First-principles data

Within evGW0@r²SCAN, CdPbSe2 in R-3m, #166 (+2% [0001] uniaxial strain) is found to have a calculated smallest direct gap of 1.390 eV. InLaTe2 in R3m, #160 (+1% [11-20] uniaxial strain) was studied in rSCAN, where its calculated smallest direct gap equals 1.746 eV. Within r²SCANh+SOC, Ca2CdIBr5 in Cm (+2.4% uniaxial strain along [010], other dimensions held) is found to have a calculated smallest direct gap of 3.820 eV. Within B3LYP, HgRbTeTl in F-43m, #216 is found to have a calculated smallest direct gap of 2.134 eV and a median optical transition energy of 3.547 eV. Within evGW@r²SCAN, Na2Pb2S3 in C2/m, #12 is found to have a calculated smallest direct gap of 2.561 eV. AlBPSb in R3m, #160 was studied in HSE06, where its calculated smallest direct gap equals 2.182 eV and its directionally averaged hole effective mass (harmonic mean) equals 0.245 m0. YZnAsO in P4/nmm (on the lattice of YZnPO) was studied in AM05, where its calculated smallest direct gap equals 1.220 eV. Experimentally, unstrained YZnAsO (P4/nmm) has a band gap of 1.9 eV (optical). Within PBEsol, Cd2S4Si in I-42m, #121 (+3% [100] uniaxial strain) is found to have a calculated smallest direct gap of 2.406 eV. Within HSE06+D3, AuSbS2 in Pm is found to have a calculated smallest direct gap of 1.656 eV. Within r2SCAN, GeSeSn4Te4 in R3m, #160 is found to have a calculated smallest direct gap of 0.483 eV. B-type yttria was studied in HSE06, where its calculated smallest direct gap equals 5.822 eV. In experiments on Y2O3 (Ia-3), the band gap is 5.6 eV (approximate). C3HfZr2 in P3m1, #156 ((0001) biaxial strain, ε = +0.8%) was studied in RS-DDH, where its calculated smallest direct gap equals 0.736 eV. WMoS4 in Amm2 was studied in LDA (VWN), where its calculated smallest direct gap equals 1.616 eV. In experiments on WMoS4 (alloy, P63/mmc), the smallest direct gap is 1.85 eV (photoluminescence). C4GeHfTi2 in P3m1, #156 was studied in HISS+SOC, where its calculated smallest direct gap equals 1.886 eV. Within GW (G0W0@r²SCAN), AgO2Sc in P63/mmc, #194 (at 16 GPa) is found to have a calculated smallest direct gap of 3.926 eV. Ba3OS4Si in R3m, #160 was studied in HSE06, where its calculated smallest direct gap equals 3.918 eV.